{"formula": "CdHgBr4", "sg": "P-4m2, tetragonal", "xc": "r2SCANh", "theoretical band gap [eV]": 2.75}
{"formula": "MgGeN2", "sg": "R3m, rhombohedral", "case": "biaxially strained by +2% in the (0001) plane", "xc": "LAK", "theoretical band gap [eV]": 0.58, "lab value": "MgGeN2 (Pna21): band gap = 4.28 eV (film, optical transmittance)"}
{"formula": "wurtzite AlN", "sg": "P6_3mc, hexagonal", "case": "-1.5% (0001) biaxial strain, out-of-plane dimension fixed", "xc": "HSE06@PBE", "theoretical band gap [eV]": 5.76, "lab value": "unstrained AlN (P63mc): band gap = 5.9 eV"}
{"formula": "ZrTiO4", "sg": "P21/m", "xc": "PBE", "theoretical band gap [eV]": 2.83, "lab value": "ZrTiO4 (alloy, Pbcn): band gap = 3.65 eV (diffuse reflectance at room temperature)"}
{"formula": "Cu2InAlO4", "sg": "P-3m1, trigonal", "case": "at the lattice parameters of Cu2GaAlO4", "xc": "B3LYP", "theoretical band gap [eV]": 2.65}
{"formula": "α-MgCl2", "sg": "R-3m", "case": "+3% biaxial strain in the (0001) plane, other dimensions held", "xc": "GW (G₀W₀@PBE)", "theoretical band gap [eV]": 7.79, "lab value": "unstrained MgCl2 (R-3m): band gap = 9.2 eV"}
{"formula": "Be2Zn3S3Se2", "sg": "R3m, rhombohedral", "xc": "PBEsol", "theoretical band gap [eV]": 2.01}
{"formula": "CaSn2Sb2", "sg": "P-3m1", "xc": "PBEsol", "theoretical band gap [eV]": 0.00}
{"formula": "PbCdSe2", "sg": "P3m1, trigonal", "xc": "rSCAN", "theoretical band gap [eV]": 1.21}
{"formula": "MnPSe3", "sg": "R-3, rhombohedral", "case": "4 GPa", "xc": "LDA", "theoretical band gap [eV]": 0.38, "lab value": "MnPSe3 (R-3) at ambient pressure: optical gap = 2.27 eV (at an unstated temperature, by optical absorption)"}
{"formula": "RhCu", "sg": "P-6m2, hexagonal", "case": "+2% (0001) biaxial strain, out-of-plane dimension fixed", "xc": "SCAN", "theoretical band gap [eV]": 0.00}
{"formula": "Sb2Te2Se", "case": "two-dimensional crystal", "xc": "revPBE", "theoretical band gap [eV]": 0.91}
{"formula": "Pt4GeSi3", "sg": "Pm, monoclinic", "case": "biaxially strained by -1.2% in the (100) plane", "xc": "r2SCAN", "theoretical band gap [eV]": 0.00}
{"formula": "PTaC2", "sg": "R3m, rhombohedral", "xc": "PBEsol", "theoretical band gap [eV]": 0.00}
{"formula": "K4BeP2", "sg": "R-3m, rhombohedral", "xc": "HSE06@PBE", "theoretical band gap [eV]": 1.76}
{"formula": "Mo3ReS8", "sg": "P-6m2, hexagonal", "case": "biaxially strained by -1.5% in the (0001) plane", "xc": "GFN1-xTB (tight binding)", "remark": "doubtful: it relaxed to a cell whose proportions differ from the given one's by over 8%", "theoretical band gap [eV]": 0.00}
{"formula": "ZrTi3Si4", "sg": "Pm, monoclinic", "case": "+1.5% (001) biaxial strain, out-of-plane dimension fixed", "xc": "PBEsol", "theoretical band gap [eV]": 0.00}
{"formula": "Ba2CeSnO6", "sg": "P4/mmm, tetragonal", "xc": "HSE06", "theoretical band gap [eV]": 4.31}
{"formula": "ScB7N8", "sg": "Cm", "case": "+1% uniaxial strain along [010]", "xc": "PBE+D3(BJ)", "theoretical band gap [eV]": 1.29}
{"formula": "In4AlNP4", "sg": "R3m, rhombohedral", "case": "at the lattice parameters of Ga4AlNP4", "xc": "PBEsol+D3", "theoretical band gap [eV]": 0.00}
{"formula": "SnSiS2Se2", "case": "two-dimensional crystal", "xc": "HSE06", "theoretical band gap [eV]": 0.84}
{"formula": "Pb3SnTi2O9", "sg": "P-3m1, trigonal", "xc": "PBE", "theoretical band gap [eV]": 2.29}
{"formula": "SnSSe", "sg": "Cm, monoclinic", "case": "+1.6% (001) biaxial strain, out-of-plane dimension fixed", "xc": "HSE06@PBE", "theoretical band gap [eV]": 1.40, "lab value": "SnSSe (alloy, P-3m1): band gap = 1.59 eV (nanostructure, diffuse reflectance)"}
{"formula": "Al8Te2Se3S3", "sg": "Cm, monoclinic", "case": "biaxially strained by -0.75% in the (100) plane", "xc": "LDA", "theoretical band gap [eV]": 1.12}
{"formula": "SiSn", "sg": "Fmmm, orthorhombic", "case": "biaxially strained by -3.6% in the (010) plane", "xc": "AM05", "theoretical band gap [eV]": 0.00}
{"formula": "beta-Si3N4", "case": "initially P63/m", "xc": "PBEsol", "theoretical band gap [eV]": 4.01, "lab value": "Si3N4 (amorphous): band gap = 5.0 eV (298 K)"}
{"formula": "BaSrTi2O6", "sg": "P4/mmm, tetragonal", "case": "P4/mmm ordering, 33% unlike pairs", "xc": "HSEsol", "theoretical band gap [eV]": 3.04, "lab value": "Ba0.5Sr0.5TiO3 (alloy, Pm-3m): optical gap = 3.05 eV (film, spin-coated at 5500 rpm on Si, annealed at 850 C, Tauc plot from reflectance)"}
{"formula": "Sr2RuNbO6", "sg": "I4/m, tetragonal", "case": "biaxially strained by -1% in the (001) plane", "xc": "rSCAN", "theoretical band gap [eV]": 0.00}
{"formula": "LiC", "sg": "Immm", "case": "+1.5% biaxial strain in the (001) plane", "xc": "PBEsol", "theoretical band gap [eV]": 3.29}
{"formula": "Sr2ZnTeO6", "sg": "C2/m", "xc": "PBE0@PBE", "theoretical band gap [eV]": 3.95, "lab value": "band gap = 4.14 eV (powder, 298 K, diffuse reflectance)"}
{"formula": "CdHgSe2", "sg": "C2, monoclinic", "xc": "HSE06@PBE", "theoretical band gap [eV]": 0.83}
{"formula": "NbS2", "sg": "P-3m1", "xc": "LDA (VWN)", "theoretical band gap [eV]": 0.00, "lab value": "NbS2 (2H, P63/mmc): band gap = 0 eV (a metal, no gap)"}